Simulation summary

With r2SCAN, we obtain for ThSbTe [P4/nmm] a cell volume per atom of 30.3 Å³/atom.
With MACE-MPA-0+D3(BJ) (machine-learned potential), we obtain for ordered Hf₀.₂₅Zr₀.₇₅O₂ [Pmm2, No. 25] an energy relative to the ordered Immm structure of 0.223 meV per atom.
With PBE, we obtain for ordered Sn₀.₂₅Si₀.₂₅Ge₀.₅ [P3m1, No. 156] (uniaxially strained by +3.6% along [1-100]) a cell volume per atom of 26.4 Å³/atom.
With GW (G₀W₀@PBE), we obtain for 1T-hafnium(IV) selenide [P-3m1, No. 164] (uniaxially strained by -0.8% along [11-20]) a calculated energy gap of 0.82 eV. Measurements on unstrained HfSe2 (CdI2 type, P-3m1) find a band gap of 1.13 eV (indirect, optical absorption).
Calculations on Co5 Ge6 Hf1 Ni1 [Cmm2, No. 35] (uniaxially strained by +2.25% along [100]) with PBEsol yield a magnetization M of 0.04 μB per atom.
With MACE-MPA-0 (machine-learned potential), we obtain for O6 Pb1 Sr2 Ti1 [P4/mmm, No. 123] a cell volume per atom of 14.0 Å³/atom.
Calculations on Ag1 Cu1 O1 [Cmme, No. 67] (uniaxially strained by +2% along [001]) with PBE yield a cell volume per atom of 16.1 Å³/atom.
Calculations on Mo1 O8 Ti2 Zr1 [C222, No. 21] with PET-OMat-S (machine-learned potential) yield a softest optical mode frequency at q = 0 (negative if unstable) of -116.7 1/cm.
With PBEsol, we obtain for Cr1 N2 Zr1 [P-6m2, No. 187] a mean carrier speed at the Fermi energy of 1.735 10⁵ m/s.
With HSE06@PBE, we obtain for Mg1 O12 Pb1 Sb4 [P-31m, No. 162] a calculated energy gap of 3.53 eV.
Calculations on B2 nickel monosilicide [Pm-3m, No. 221] with BLYP yield a cell volume per atom of 12.1 Å³/atom. Experiment gives NiSi (Pnma) a volume of 12.09 Å³/atom (diffraction).
With optB88-vdW, we obtain for S2 Te1 Zn3 [P3m1, No. 156] a B0 of 63 GPa.
Calculations on HfSiO4 [Fmmm] with revPBE (remark: doubtful) yield a reciprocal of the direction-averaged inverse hole effective mass of 1.704 m0.
With PBEsol, we obtain for Al5AsSb4 [R3m] (+2% biaxial strain in the (0001) plane, other dimensions held) a ⟨dNN⟩ of 2.639 Å, a minimum first-shell distance around Al of 2.485 Å and a maximum first-shell Al–neighbour separation r_max of 2.689 Å.
With PET-OMat-S (machine-learned potential), we obtain for Ni3 Pt1 [R-3m, No. 166] a cell volume per atom of 12.3 Å³/atom.
Calculations on B1 C2 O1 [Pmm2, No. 25] with MS2 (remark: doubtful: it includes the strain energy of another functional's geometry) yield a formation energy from the elements of -0.20 eV atom⁻¹.
With PBE+U, we obtain for Eu1 Ge2 Pt1 [Immm, No. 71] a cell volume per atom of 21.2 Å³/atom.
Calculations on Cu3 P1 S3 [R3c, No. 161] with AM05 yield a reciprocal of the direction-averaged inverse hole effective mass of 0.617 m0.
With PBEsol, we obtain for Lu4Ti3O12 [R-3] (-3% biaxial strain in the (0001) plane) (remark: doubtful) a reciprocal of the direction-averaged inverse hole effective mass of 1.699 m0.
Calculations on Ge2 Hf1 O8 Zr1 [P2, No. 3] with PBEsol yield an electron band mass of 0.47 m0.
With PBE, we obtain for LaYTa2O8 [C2] (+1.5% biaxial strain in the (001) plane) a unit cell dimension a of 7.273 Å, a unit-cell parameter b of 11.49 Å, a c-axis length of 5.170 Å, a density ρ of 7.339 g/cm³, a ⟨dNN⟩ of 1.980 Å and a minimum first-shell distance around O of 1.869 Å.
With HSE06@PBE, we obtain for Al3 Bi1 O6 [R3, No. 146] a calculated energy gap of 3.89 eV.
Calculations on an ultrathin sheet of tungsten(IV) sulfide (WS₂) (-0.5% in-plane biaxial strain) with HSE06 yield an IP of 6.19 eV.
With rev-vdW-DF2, we obtain for Ge2 Sc2 Te5 [P-3m1, No. 164] a reciprocal of the direction-averaged inverse hole effective mass of 0.629 m0.
Calculations on sodium chromium oxide (NaCrO₂) [C2/m, No. 12] with PBE yield a cell volume per atom of 10.4 Å³/atom.
With PBEsol, we obtain for NiMoP2 [P63/mmc] (+2.4% uniaxial strain along [0001], other dimensions held) a calculated energy gap of 0.00 eV.
With PET-OMat-S (machine-learned potential), we obtain for PbAs2O6 [P-31m] an arithmetic mean of the Voigt and Reuss shear moduli of 55.89 GPa, an E_Hill of 144.1 GPa, a single-crystal elastic constant C11 of 252.7 GPa, a single-crystal elastic constant C12 of 101.5 GPa, a single-crystal elastic constant C13 of 56.45 GPa and a single-crystal elastic constant C33 of 147.0 GPa.
Calculations on copper aluminium ditelluride (CuAlTe₂) [P3m1, No. 156] with SevenNet-0 (machine-learned potential) yield a formation energy from the elements of -0.33 eV atom⁻¹.
With SevenNet-l3i5 (machine-learned potential), we obtain for Ni9 Sb1 Sn2 [I4/mmm, No. 139] (uniaxially strained by +3% along [100], zero transverse strain) a ΔE vs. the undeformed cell of 7.678 meV per atom and a uniaxial stress (+ tensile, − compressive) of 6.130 GPa.
Calculations on Mo1 Si4 Zr3 [Pm, No. 6] (at the lattice parameters of Ti₃MoSi₄) with PBEsol yield a DOS near EF (about ±0.2 eV) of 0.510 states/eV per atom.
Calculations on Sr2HfNbO6 [P4/mmm] (+2.25% uniaxial strain along [110]) with TPSS yield a DOS near EF (about ±0.2 eV) of 0.250 states/eV per atom.
With PBE, we obtain for Ga2 N1 P1 [P3m1, No. 156] a density ρ of 4.745 g/cm³, a ⟨dNN⟩ of 2.090 Å, a unit cell dimension a of 3.553 Å, a c-axis length of 5.904 Å and an average first-shell bond length around the Ga site of 2.088 Å.